Within PBE+D3(BJ), indium oxybromide (InOBr) (space group No. 59) is found to have a computed smallest valence-to-conduction band gap at the same k-point of 2.218 eV.
Within HSE06@PBE, a (11-20)-oriented surface of ordered Mg0.5Zn0.5O (space group No. 166) (4.5 Å slab) is found to have a computed smallest valence-to-conduction band gap at the same k-point of 1.987 eV. Measurements on Mg0.5Zn0.5O (alloy, P63mc) find a band gap of 4.5 eV (film).